First-principles data

Crystal	Space group	Case	Theory	Remark	Highest-frequency Γ mode without LO–TO splitting [1/cm]	experiment
rubidium lutetium selenide RbLuSe2	No. 166	+3% [0001] uniaxial strain, lateral dimensions fixed	SevenNet-0+D3(BJ) (machine-learned potential)	without LO-TO splitting	162	-
KScHf2O6	Pmm2	-	PET-OMat-S (machine-learned potential)	without LO-TO splitting	754	-
Ga5SbAs4	R3m	-	PET-OMat-S (machine-learned potential)	without LO-TO splitting	254	-
scandium calcium titanium oxide Sc2CaTiO6	No. 146	-	SevenNet-l3i5 (machine-learned potential)	without LO-TO splitting	648	-
trigonal Te	P3121	+3% uniaxial strain along [1-100], other dimensions held	SevenNet-l3i5+D3(BJ) (machine-learned potential)	without LO-TO splitting	106	unstrained Te (P3221): highest zone-centre phonon 141 cm⁻¹ (Raman at room temperature)
copper silver oxide CuAg3O2	No. 166	-	PBE	without LO-TO splitting	617	-
θ-alumina	-	[001], [010] shear strain component = +2.25%	PBE	without LO-TO splitting	803	unstrained Al2O3 (corundum, R-3c): highest zone-centre phonon 751 cm⁻¹ (ceramic, Raman backscattering)
calcite-type zinc carbonate	-	biaxial ε_∥ = +1.5%, (0001) plane	PBEsol	without LO-TO splitting	1390	unstrained ZnCO3 (R-3c): highest zone-centre phonon 1408 cm⁻¹ (powder, Raman)
ordered Rb0.5Li0.5TaO3	No. 225	-	MACE-MPA-0+D3(BJ) (machine-learned potential)	without LO-TO splitting	923	-
HfMoCN	No. 160	-	MACE-MPA-0 (machine-learned potential)	without LO-TO splitting	494	-
zinc-blende mercury selenide	-	-	PBEsol	without LO-TO splitting	125	highest zone-centre phonon 132 cm⁻¹ (far-infrared reflectivity)
Al4PN3	P-43m	-	r2SCAN	without LO-TO splitting	604	-